| crystal | space group | system | method | remark | result | lab value |
|---|---|---|---|---|---|---|
| CaCoZn3 | Pm-3m | at 15 GPa | MACE-MPA-0 (machine-learned potential) | - | cell volume per atom 16.6 Å³/atom | - |
| Ga2B2P3Sb | R3m | on the lattice of Al2B2P3Sb | DFT (r2SCAN) | - | theoretical band-gap energy 0.78 eV | - |
| HfTi$_{2}$SnS$_{8}$ | P3m1 | - | MACE-MPA-0+D3(BJ) (machine-learned potential) | - | cell volume per atom 20.6 Å³/atom | - |
| NaLi$_{2}$Rh$_{3}$S$_{6}$ | R-3 | +1.6% uniaxial strain along [0001], other dimensions held | DFT (PBEsol) | - | theoretical band-gap energy 0.85 eV | - |
| CoPt$_{2}$Zn | P4mm | on the lattice of CoNi2Zn | MVS | - | density of states within about 0.2 eV of the Fermi energy 0.536 states/eV per atom; mean carrier speed at the Fermi energy 5.276 10⁵ m/s; spin polarization near the Fermi level -49.33 %; largest local magnetic moment (spin contribution) 1.534 μ_B | - |
| Sc$_{3}$RhGaAl$_{2}$SnGe | Ima2 | - | PET-MAD-S 1.6 (machine-learned potential) | - | aggregate shear-wave velocity V$_{S}$ 3.226 km/s; elastic Debye temperature θ$_{D}$ 403.7 K | - |
| ZrWS3Se | Pm | +3% uniaxial strain along [001] | TM | - | density of states within about 0.2 eV of the Fermi energy 0.614 states/eV per atom | - |
| manganese silicon nitride | P6$_{3}$/mmc | - | hybrid DFT (HSE06) | not the ground state; without LO-TO splitting | maximum zone-center phonon frequency (no LO-TO splitting) 999 cm⁻¹ | - |
| ordered NiSn$_{0.25}$Si$_{0.75}$ | Cmm2 | - | DFT (PBEsol) | without LO-TO splitting | maximum zone-center phonon frequency (no LO-TO splitting) 348 cm⁻¹ | - |
| lithium phosphate | P-43m | - | DFT (r2SCAN) | - | cell volume per atom 9.5 Å³/atom | Li3PO4 (Pnma): volume 9.83 Å³/atom (diffraction) |
| Zr2NbReS8 | Imm2 | -0.75% uniaxial strain along [001] | rVV10 | - | density of states within about 0.4 eV of the Fermi energy 0.320 states/eV per atom; strain-induced change in total energy 0.437 meV atom⁻¹; σ (uniaxial, tension positive) -0.912 GPa | - |
| SrCd$_{2}$F$_{6}$ | C2/m | - | DFT (PBEsol) | - | theoretical direct band gap 3.997 eV | - |
| Pb$_{5}$HgSeTe$_{5}$ | P3m1 | - | DFT (PBEsol) | - | CBM effective mass 0.16 mₑ | - |
| stannous fluoride | P4/nmm | on the lattice of PbF2 | WC | - | theoretical direct band gap 3.085 eV | - |
| PdFeCoNi | Pmmm | at 3 GPa | vdW-DF-C09 | - | theoretical band-gap energy 0.00 eV | - |
| ZrPt5Co2 | I4/mmm | spins alternating (100) planes | DFT (PBEsol) | - | cell volume per atom 14.5 Å³/atom | - |
| SrCa2Te3 | C2/m | Immm order | MACE-MPA-0 (machine-learned potential) | - | cell volume per atom 34.5 Å³/atom | - |
| ordered Sc$_{3}$Sn$_{0.5}$Ge$_{0.5}$Te$_{2}$ | C2/m | - | DFT (r2SCAN) | - | calculated density 5.389 g/cm^3; mean NN distance 2.841 Å; a-axis lattice constant 21.56 Å; b-axis length 4.109 Å; unit-cell parameter c 7.157 Å; angle β between the conventional lattice vectors a and c 109.2 ° | - |
| ordered Sn$_{0.5}$Si$_{6.5}$C | P-42m | - | MACE-MPA-0 (machine-learned potential) | - | G$_{H}$ 32.10 GPa; Hill-averaged Young's modulus 84.45 GPa; single-crystal elastic constant C11 108.2 GPa; single-crystal elastic constant C12 67.40 GPa; single-crystal elastic constant C13 60.77 GPa; single-crystal elastic constant C33 95.42 GPa | - |
| ordered Hf$_{0.5}$Ti$_{0.5}$Ir$_{2}$Zn | I-4m2 | - | rev-vdW-DF2 | doubtful: it includes the strain energy of another functional's geometry | heat of formation -0.64 eV atom⁻¹ | - |
| LaIr2Sn2 | I4/mmm | - | SevenNet-l3i5 (machine-learned potential) | doubtful: it relaxed to a cell whose proportions differ from the given one's by over 8% | heat of formation -0.51 eV atom⁻¹ | - |
| moissanite-6H (silicon carbide) | - | +2.25% shear strain between [1-100] and [11-20] | DFT (LDA) | - | theoretical band-gap energy 1.75 eV | unstrained SiC (6H, P63mc): band gap 3.02 eV (low temperature) |
| WMoSSe3 | Pm | -0.8% uniaxial strain along [010] | GFN1-xTB (tight binding) | doubtful: it relaxed to a cell whose proportions differ from the given one's by over 8% | cell volume per atom 18.6 Å³/atom | - |
| NaScTe$_{2}$ | R-3m | - | PET-OMat-S (machine-learned potential) | - | bulk modulus B 32 GPa | - |